Simulation summary

moganite (SiO2) [C2/c] / PBEsol / V/N: 13.0 Å^3/atom; vs observed: volume 12.67 Å³/atom (298 K, diffraction)
monoclinic YSc2In2N5 [Cm], -2% biaxial strain in the (001) plane / MACE-MPA-0 (machine-learned potential) / V/N: 12.5 Å^3/atom